First-principles data

* In2GaAlS6 [C2/c]: optPBE-vdW computed largest spacing between adjacent energy levels near the Fermi level 1.294 eV, computed ε(lowest unoccupied) − ε(highest occupied) 1.294 eV
* CsLiI2 [P4/nmm]: hybrid DFT (HSE06) computed largest spacing between adjacent energy levels near the Fermi level 4.529 eV, computed ε(lowest unoccupied) − ε(highest occupied) 4.529 eV
* spinel Mg<sub>2</sub>SiO<sub>4</sub>, substitutional scandium impurity at the magnesium site, 1 out of 8: hybrid DFT (HSE06) computed largest spacing between adjacent energy levels near the Fermi level 4.807 eV, computed ε(lowest unoccupied) − ε(highest occupied) 1.303 eV, net spin magnetic moment per cell 1 μB, largest on-site spin moment 0.483 μB; vs experiment: undoped Mg2SiO4 (forsterite, Pnma): band gap = 8.4 eV (single crystal)
* In3Ga4P5As2 [Cm], neutral P-on-As antisite (next to 1 Ga and 3 In), 42-atom cell: TPSSh computed largest spacing between adjacent energy levels near the Fermi level 1.174 eV, computed ε(lowest unoccupied) − ε(highest occupied) 1.174 eV
* pyrochlore-type In<sub>2</sub>Si<sub>2</sub>O<sub>7</sub>, substitutional selenium impurity at the indium site, 1 out of 8: hybrid DFT (HSE06) computed largest spacing between adjacent energy levels near the Fermi level 2.140 eV, computed ε(lowest unoccupied) − ε(highest occupied) 2.140 eV, net spin magnetic moment per cell 1 μB, largest on-site spin moment 0.286 μB
* Zn<sub>3</sub>Cd<sub>2</sub>MgSe<sub>6</sub> [#156]: hybrid DFT (HSE06) computed largest spacing between adjacent energy levels near the Fermi level 1.988 eV, computed ε(lowest unoccupied) − ε(highest occupied) 1.988 eV
* Ga<sub>6</sub>NPAs<sub>4</sub> [#8], neutral arsenic-on-gallium antisite defect (site 4 of 6), 36-atom host supercell: B3LYP computed largest spacing between adjacent energy levels near the Fermi level 1.469 eV, computed ε(lowest unoccupied) − ε(highest occupied) 1.469 eV
* cubic NiRbF<sub>3</sub> [#221]: hybrid DFT (HSE06) computed largest spacing between adjacent energy levels near the Fermi level 6.137 eV, computed ε(lowest unoccupied) − ε(highest occupied) 6.137 eV, largest on-site spin moment 1.794 μB
* Cs2Li2TiO4 [P-1], N substituting for O (site 2 of 4), 1 in 16: hybrid DFT (HSE06) (remark: doubtful) computed largest spacing between adjacent energy levels near the Fermi level 2.307 eV
* CuGeF<sub>6</sub> [#2], neutral fluorine vacancy (site 2 of 3), 32-atom host supercell: r²SCAN+D3(BJ)-ATM computed largest spacing between adjacent energy levels near the Fermi level 1.825 eV, computed ε(lowest unoccupied) − ε(highest occupied) 0.000 eV
* In3Ga5P8 [Amm2], neutral Li interstitial, 32-atom cell: AM05 computed largest spacing between adjacent energy levels near the Fermi level 1.192 eV, computed ε(lowest unoccupied) − ε(highest occupied) 0.000 eV
* AgCr<sub>3</sub>O<sub>8</sub> [#2], neutral chromium vacancy (4-fold site), 36-atom host supercell: HSE12 (remark: doubtful) computed largest spacing between adjacent energy levels near the Fermi level 1.650 eV, computed ε(lowest unoccupied) − ε(highest occupied) 1.650 eV, net spin magnetic moment per cell 3 μB, largest on-site spin moment 1.859 μB
* alpha-PbO2-type SnO<sub>2</sub>, substitutional silver impurity at the tin site, 1 out of 8: RS-DDH computed largest spacing between adjacent energy levels near the Fermi level 2.109 eV, computed ε(lowest unoccupied) − ε(highest occupied) 2.109 eV, net spin magnetic moment per cell 1 μB, largest on-site spin moment 0.355 μB; vs experiment: SnO2 (Pbcn): band gap = 3.74 eV (film, optical transmission)
* Sn2GeSi3N8 [Cm], S substituting for N (site 1 of 6), 1 in 16: hybrid DFT (HSE06) computed largest spacing between adjacent energy levels near the Fermi level 1.034 eV, computed ε(lowest unoccupied) − ε(highest occupied) 0.000 eV
* LiHSe [#9]: hybrid DFT (HSE06) computed largest spacing between adjacent energy levels near the Fermi level 3.838 eV, computed ε(lowest unoccupied) − ε(highest occupied) 3.838 eV
* Zn2SnSiAs4 [I-4], Ga substituting for Si, 1 in 4: hybrid DFT (HSE06) computed largest spacing between adjacent energy levels near the Fermi level 1.217 eV, computed ε(lowest unoccupied) − ε(highest occupied) 0.000 eV